Simulation summary

SeO<sub>2</sub> (Pmc2<sub>1</sub>, orthorhombic), +2% (010) biaxial strain / DFT (LDA) / V/N 13.4 Å³/atom [measured: unstrained SeO2 (P42/mbc): volume 14.65 Å³/atom (173 K, diffraction)]
B1 Ce1 P1 Ru2 (#63) / DFT-HSE06 / V/N 15.0 Å³/atom
Ga<sub>3</sub>Al<sub>2</sub>AsNP<sub>3</sub> (C222<sub>1</sub>, orthorhombic) / DFT-PBEsol / V/N 18.3 Å³/atom
MgRhCuZn (Pmmm) / optPBE-vdW / V/N 14.3 Å³/atom
La<sub>3</sub>YIn<sub>4</sub> (P4/mmm, tetragonal) / DFT-PBEsol / V/N 28.4 Å³/atom
CoNi<sub>3</sub> (P-6m2, hexagonal), +1% (0001) biaxial strain / DFT-PBEsol / V/N 10.5 Å³/atom
W<sub>2</sub>MoSe<sub>6</sub> (P-6m2, hexagonal), under 0.5 GPa / PET-OMat-S+D3(BJ) (machine-learned potential) / V/N 20.2 Å³/atom
MgNiZn10 (Imm2) / DFT-r2SCAN / V/N 14.0 Å³/atom
LaYP<sub>2</sub> (R-3m, rhombohedral) / MACE-MPA-0 (machine-learned potential) / V/N 25.1 Å³/atom
Sc<sub>2</sub>MnIr<sub>2</sub>NiAl<sub>2</sub> (P-4m2, tetragonal) / DFT-r2SCAN (remark: doubtful) / V/N 15.0 Å³/atom
Cs<sub>3</sub>In<sub>3</sub>As<sub>2</sub> (R-3m, rhombohedral) / DFT-r2SCAN / V/N 35.3 Å³/atom
C<sub>2</sub>Cl<sub>4</sub>N<sub>3</sub>P (Cmcm, orthorhombic), [001] axis strained uniaxially by -1% / r2SCAN+rVV10 / V/N 18.8 Å³/atom
SrCa<sub>2</sub>Te<sub>3</sub> (C2/m, monoclinic), ordered, space group Immm / DFT-HSE06 / V/N 34.2 Å³/atom
MgCd2HgTe4 (P3m1), P3m1 order with 20% unlike pairs / BEEF-vdW / V/N 36.9 Å³/atom
SnZnS<sub>2</sub> (P-3m1, trigonal) / WC / V/N 19.7 Å³/atom
V<sub>8</sub>CrW (C2/m, monoclinic) / MACE-MPA-0 (machine-learned potential) / V/N 13.4 Å³/atom
SrCaMg<sub>2</sub>Zn<sub>2</sub>Ge<sub>4</sub> (C222, orthorhombic), [001] axis strained uniaxially by -2% / DFT-PBEsol / V/N 20.6 Å³/atom
CaHfSe<sub>3</sub> (Amm2, orthorhombic) / PET-MAD-S 1.6 (machine-learned potential) / V/N 28.4 Å³/atom
TaRuCoGa (F-43m, cubic), -1% (111) biaxial strain / DFT-PBEsol / V/N 13.5 Å³/atom
InGa<sub>4</sub>AlSb<sub>6</sub> (Pmm2, orthorhombic) / DFT-HSE06 / V/N 30.0 Å³/atom
AgAlS<sub>2</sub> (Pna2<sub>1</sub>, orthorhombic), [001] axis strained uniaxially by +3% / PET-OMAD-S+D3(BJ) (machine-learned potential) / V/N 20.3 Å³/atom [measured: unstrained AgAlS2 (P3m1): volume 18.14 Å³/atom (diffraction)]
FeSi (Pm-3m) / OFR2 / V/N 10.2 Å³/atom
BaSi<sub>7</sub>P<sub>10</sub> (P1, triclinic) / DFT-PBEsol / V/N 20.1 Å³/atom
Pb<sub>4</sub>Bi<sub>4</sub>Se<sub>5</sub>Te<sub>5</sub> (Pm, monoclinic) / r2SCAN+rVV10 / V/N 31.8 Å³/atom
V2MnSn5Si (C2), +3.6% biaxial strain in the (001) plane / DFT-PBEsol (remark: doubtful) / V/N 18.9 Å³/atom
HfZr<sub>2</sub>S<sub>5</sub>Te (P1, triclinic), P1 configuration, 56% heteroatomic pairs / rev-vdW-DF2 / V/N 24.1 Å³/atom
Ti<sub>3</sub>Sn (Pmmn, orthorhombic), [001] axis strained uniaxially by +1% / PET-MAD-S 1.6 (machine-learned potential) / V/N 18.0 Å³/atom
C<sub>15</sub>H<sub>26</sub>O<sub>3</sub>S (P1, triclinic), under 1 GPa / MACE-MPA-0+D3(BJ) (machine-learned potential) / V/N 8.7 Å³/atom [measured: C15H26O3S (P1) at ambient pressure: volume 8.56 Å³/atom (293 K, diffraction)]
Cu4LiAl (C2/m) / HISS (remark: doubtful: it relaxed to a cell whose proportions differ from the given one's by over 8%) / V/N 12.5 Å³/atom
RbPbCl<sub>3</sub> (R-3, rhombohedral) / DFT-PBEsol / V/N 35.4 Å³/atom
Nb<sub>2</sub>Ag (I4/mmm, tetragonal) / DFT-r2SCAN / V/N 17.7 Å³/atom
Ti2SiMoC4 (C2/m) / PET-OMat-S (machine-learned potential) / V/N 9.9 Å³/atom